Simulation summary

Rb₂W(O₂)₄ (P2₁/c); r²SCAN+rVV10; modulus of rigidity: 13 GPa; Young modulus: 33 GPa
aluminum chloride (Cmcm); r2SCAN; volume: 23.9 Å^3/atom [experiment: AlCl3 (C2/m): volume = 22.09 Å³/atom (diffraction)]
Sr₁₆Ni₁₅PdO₄₈ (201̄) (Cm), spin-unpolarized; r²SCAN+U; γ_surf: 0.76 J m⁻²
In7AlAs8 (F-43m); r2SCAN; formation energy: -0.41 eV per atom
Sc4GeSe3 (R-3m); r²SCAN+rVV10; volume: 20.4 Å^3/atom
Hf₂TcPd (111) (Fm3̄m); r²SCAN+rVV10; work function φ: 3.80 eV
CoAs (Pnma); PBEsol; modulus of rigidity: 90 GPa; Young modulus: 232 GPa
SmMgIn (P-62m), (11-20) surface; r2SCAN; γ_surf: 1.10 J m⁻²